Within AM05, HgIn2Te2Se2 (space group P2) is found to have a theoretical band gap Eg of 0.45 eV.
YVO4 (space group I41/amd) was studied in SOGGA11-X, where its theoretical band gap Eg equals 6.71 eV. Experimentally, it has a band gap of 3.8 eV.
Within r2SCAN, rock-salt MgO is found to have a theoretical band gap Eg of 5.73 eV. Experimentally, it has a band gap of 7.83 eV (rock salt).
CdZn3Te4 (space group No. 215) was studied in LDA, where its theoretical band gap Eg equals 1.12 eV.
Ga2Mg2PN (space group No. 74) was studied in PBEsol, where its theoretical band gap Eg equals 0.00 eV.
Cd2PbS3 (space group No. 44) (+1.5% [001] uniaxial strain) was studied in PBEsol, where its theoretical band gap Eg equals 1.70 eV.
Y2SbAs (space group P4/mmm) was studied in MS-PBEl, where its theoretical band gap Eg equals 0.00 eV.
Within rMGGAC, RhZrHf2 (space group No. 123) is found to have a theoretical band gap Eg of 0.00 eV.
SiBr4 (space group I-42m) was studied in mTASK, where its theoretical band gap Eg equals 6.47 eV.
AlHf4SiC2 (space group No. 187) (fixed Ti4AlSiC2 cell) was studied in HISS+SOC, where its theoretical band gap Eg equals 0.00 eV.
Within mBJ, GaIn3AsPSb2 (space group No. 8) (biaxially strained by -1% in the (001) plane) is found to have a theoretical band gap Eg of 0.18 eV.
SnInScSrO6 (space group No. 146) was studied in HSE06, where its theoretical band gap Eg equals 4.17 eV.
Within PBEsol, InKSi (space group No. 187) (remark: doubtful: the gap is so narrow that the bands may be crossed or inverted) is found to have a theoretical band gap Eg of 0.07 eV.
Sn2CSi5 (space group No. 111) was studied in HISS, where its theoretical band gap Eg equals 0.00 eV.
Within mBJ, ZnSnSb2 (space group I-42d) (+1.2% biaxial strain in the (001) plane) is found to have a theoretical band gap Eg of 0.30 eV. Experimentally, unstrained ZnSnSb2 (chalcopyrite, I-42d) has a band gap of 0.4 eV (298 K).
Within HSE12s+SOC, Pb3Sn2S5 (space group Immm) (remark: doubtful: the gap is so narrow that the bands may be crossed or inverted) is found to have a theoretical band gap Eg of 0.02 eV.